First-principles data

GeHf2O8Sn (space group Immm), +1.2% uniaxial strain along [100] by PBEsol -> cell volume per atom 11.6 A^3/atom
rock-salt HfN (space group Fm-3m), -3% uniaxial strain along [001] by RPBE -> cell volume per atom 11.8 A^3/atom [measured: unstrained HfN (Fm-3m): volume = 11.53 Å³/atom (diffraction)]
GaHgInTe4 (space group I-4), +1.5% biaxial strain in the (001) plane by r2SCAN -> cell volume per atom 35.3 A^3/atom
MoSe3TeZr (space group P3m1), -1.6% biaxial strain in the (0001) plane by optB88-vdW -> cell volume per atom 24.4 A^3/atom
zinc-blende gallium mononitride (space group F-43m), +2% biaxial strain in the (110) plane by PET-OMAD-S (machine-learned potential) -> cell volume per atom 11.7 A^3/atom [measured: unstrained GaN (P63mc): volume = 11.52 Å³/atom (diffraction)]
CaO8Sc2Si2 (space group P-3c1), -2.4% biaxial strain in the (0001) plane by rigid-ion Morse (force field) -> cell volume per atom 14.4 A^3/atom
GeLi2O6Te (space group R3), -1% biaxial strain in the (11-20) plane by PET-OMat-S (machine-learned potential) -> cell volume per atom 9.6 A^3/atom
TiW2ZrSi4 (space group Pmm2) by SevenNet-l3i5 (machine-learned potential) -> cell volume per atom 15.9 A^3/atom
CaF2-type nickel disilicide, -3% uniaxial strain along [110] by PET-MAD-S 1.6 (machine-learned potential) -> cell volume per atom 12.7 A^3/atom [measured: unstrained NiSi2 (Fm-3m): volume = 13.17 Å³/atom (diffraction)]
Cl2HfP2Si (space group Pm), at 0.5 GPa by r2SCAN+D3(BJ) -> cell volume per atom 23.4 A^3/atom
Al7Ni (space group Cmmm), -1% uniaxial strain along [100] by PBE -> cell volume per atom 15.4 A^3/atom
AlB2-type titanium diboride (space group P6/mmm), at 8 GPa by PBEsol -> cell volume per atom 8.1 A^3/atom [measured: TiB2 (P6/mmm) at ambient pressure: volume = 8.59 Å³/atom (diffraction)]
ordered Si0.5Ge0.5 (space group P3m1) by SCAN -> cell volume per atom 21.3 A^3/atom
MgCdCu2O4 (space group P4mm) by rev-vdW-DF2 -> cell volume per atom 13.3 A^3/atom
ordered InAs0.5Sb0.5 (space group P3m1) by PBE -> cell volume per atom 32.7 A^3/atom
Al4SSeTe2 (space group P3m1) by CHGNet 0.3.0+D3(BJ) (machine-learned potential) -> cell volume per atom 25.3 A^3/atom
tetragonal calcium titanium trioxide perovskite, -1% biaxial strain in the (001) plane by PET-MAD-S 1.6 (machine-learned potential) -> cell volume per atom 11.0 A^3/atom [measured: unstrained CaTiO3 (I4/mcm): volume = 11.76 Å³/atom (298 K, diffraction)]
AgFeOS (space group R3m) by PET-OMat-S (machine-learned potential) (remark: doubtful: it relaxed to a cell whose proportions differ from the given one's by over 8%) -> cell volume per atom 14.8 A^3/atom
Cs2Se5 (space group P212121) by PBE -> cell volume per atom 40.2 A^3/atom
AgBiLi2 (space group F-43m), +1% uniaxial strain along [001] by PET-OMat-S (machine-learned potential) -> cell volume per atom 20.1 A^3/atom [measured: unstrained AgBiLi2 (F-43m): volume = 19.10 Å³/atom (diffraction)]
AgBi2Cu2Ni3 (space group Pmm2), -2.4% uniaxial strain along [010] by SevenNet-0 (machine-learned potential) (remark: doubtful: it relaxed to a cell whose proportions differ from the given one's by over 8%) -> cell volume per atom 16.7 A^3/atom
LaRe2SiV (space group C2/m) by PBE -> cell volume per atom 19.2 A^3/atom
SrInCoO4 (space group P-6) by PBE+U -> cell volume per atom 12.7 A^3/atom
cobalt gallate (CoGa2O4) (space group Fd-3m) by PBE -> cell volume per atom 10.8 A^3/atom